Simulation summary

Calculations on HgSiSb2 in R3m with PBE yield a V/N of 32 Å^3/atom.
With PBE, we obtain for LiPtCdGa in F-43m a V/N of 16 Å^3/atom.
With PBEsol, we obtain for beta-dimolybdenum nitride (+1.2% isotropic strain within the (001) plane) a V/N of 12 Å^3/atom. In the lab, unstrained Mo2N (I41/amd) shows a volume of 11.76 Å³/atom (diffraction).
Calculations on SnCd2Se2Te in P-3m1 with SevenNet-l3i5 (machine-learned potential) yield a V/N of 27 Å^3/atom.
Calculations on orthorhombic zinc silicon nitride with PET-OMAD-S (machine-learned potential) yield a V/N of 10 Å^3/atom.
With LDA, we obtain for Co4InGa in P-6m2 a V/N of 12 Å^3/atom.
Calculations on La2GaScO6 in P4/mmm (10 GPa) with LDA yield a V/N of 11 Å^3/atom.
With PBE, we obtain for Ca2ZrRuO6 in C2/m a V/N of 13 Å^3/atom.
Calculations on HfZrSe3Te in P3m1 (-0.5% biaxial strain in the (0001) plane) with rev-vdW-DF2 yield a V/N of 26 Å^3/atom.
With PBEsol, we obtain for CsCl-type LiAu in Pm-3m a V/N of 14 Å^3/atom.
With PW91, we obtain for VTaO4 in Cmmm (at 15 GPa) a V/N of 11 Å^3/atom.
Calculations on hexagonal InGaO3 with SevenNet-0 (machine-learned potential) yield a V/N of 12 Å^3/atom. As measured, InGaO3 (P63/mmc) has a volume of 11.42 Å³/atom (diffraction).
Calculations on In3GaSe3S in P3m1 with PET-OMAD-S+D3(BJ) (machine-learned potential) yield a V/N of 26 Å^3/atom.
With PW91, we obtain for ScInO3 in R3c a V/N of 13 Å^3/atom.
Calculations on NiAl2 in P-3m1 with r2SCAN yield a V/N of 13 Å^3/atom.
Calculations on ZrTiMo2Si4 in Pmm2 with PET-OMat-S (machine-learned potential) yield a V/N of 16 Å^3/atom.
With rigid-ion Morse (force field), we obtain for SrFe2ZrO6 in Imm2 a V/N of 12 Å^3/atom.
Calculations on Nb2MoN3 in Immm with LDA yield a V/N of 10 Å^3/atom.
Calculations on LaTiGe in P4/nmm with PBE yield a V/N of 24 Å^3/atom.
With r2SCAN, we obtain for wurtzite SiGe in P63mc a V/N of 21 Å^3/atom.
Calculations on PtAg3 in Pm-3m (+2.25% isotropic strain within the (001) plane) with PBEsol yield a V/N of 16 Å^3/atom.
Calculations on ZrTi2Hf2N5 in R3m with PET-MAD-S 1.6 (machine-learned potential) yield a V/N of 11 Å^3/atom.
With optB88-vdW, we obtain for β-sodium disulfide in P63/mmc a V/N of 22 Å^3/atom. Experimentally, NaS (R-3m) has a volume of 26.23 Å³/atom (diffraction).
Calculations on CuPt7 in Fm-3m (+1% [110] uniaxial strain) with PBEsol yield a V/N of 15 Å^3/atom. In experiments on unstrained CuPt7 (Fm-3m), the volume is 14.77 Å³/atom (diffraction).